CaCdZnS3 (P3m1) / GGA-PBE / volume 25.7 Å³/atom
ordered CdSe0.5Te0.5 (No. 156) / RPBE / volume 34.6 Å³/atom
BaSrHf2O6 (P4/mmm), +1% uniaxial strain along [001] / SevenNet-l3i5 (machine-learned potential) / volume 14.6 Å³/atom
Ga3InSc2N6 (No. 157) / GGA-PBEsol / volume 13.0 Å³/atom
monoclinic InSe, +0.75% uniaxial strain along [010] / PBE+D3 / volume 27.1 Å³/atom
Sc6YN7 (No. 166) / GGA-PBEsol / volume 11.6 Å³/atom
zinc-blende AlP, +0.8% biaxial strain in the (001) plane / r²SCAN / volume 20.7 Å³/atom
MoW2N3 (No. 187), -2% uniaxial strain along [1-100] / GGA-PBE / volume 10.2 Å³/atom
PbSi4Ge5 (No. 160) / GGA-PBE / volume 23.9 Å³/atom
C2Si (P3m1), -3.6% biaxial strain in the (0001) plane / Tersoff (force field) / volume 8.9 Å³/atom
cubic V3Si, -2% biaxial strain in the (111) plane / GGA-PBE / volume 12.8 Å³/atom; vs lab value: unstrained V3Si (Pm-3n): volume 13.15 Å³/atom (diffraction)
ordered Cd0.25Zn0.75S (No. 156) / WC / volume 20.4 Å³/atom
rutile HfO2 / WC / volume 12.5 Å³/atom; vs lab value: HfO2 (P21/c): volume 11.53 Å³/atom (diffraction)
SnMgSTe (No. 123), at 0.5 GPa / GGA-PBE / volume 25.8 Å³/atom
VCrS2Se2 (No. 156) / optB88-vdW / volume 18.8 Å³/atom
Sn2Ag3Cu3 (No. 25), +2% biaxial strain in the (001) plane / PET-OMAD-S (machine-learned potential) / volume 16.3 Å³/atom
ordered Hf0.5Ti0.5N (No. 123) / GGA-PBE / volume 10.8 Å³/atom
NiLa2O4 (No. 139), at 2 GPa / PET-OMat-S (machine-learned potential) / volume 14.4 Å³/atom; vs lab value: NiLa2O4 (I4/mmm) at ambient pressure: volume 13.52 Å³/atom (diffraction)
ZnCuO2 (No. 51) / DFT-LDA / volume 11.5 Å³/atom
NiPd (Pm-3m) / GGA-PBE / volume 13.3 Å³/atom
Heusler MnPd2Ge (Fm-3m) / GGA-PBEsol / volume 14.4 Å³/atom
MoReS2Se2 (No. 156) / PBE+D3(BJ) / volume 18.2 Å³/atom
ordered Sn0.125Si0.875 (No. 156), +1% biaxial strain in the (0001) plane / r²SCAN / volume 22.1 Å³/atom
Pd3P2S8 (No. 164), +3% uniaxial strain along [1-100] / rev-vdW-DF2 / volume 23.1 Å³/atom; vs lab value: unstrained Pd3P2S8 (P-3m1): volume 22.54 Å³/atom (diffraction)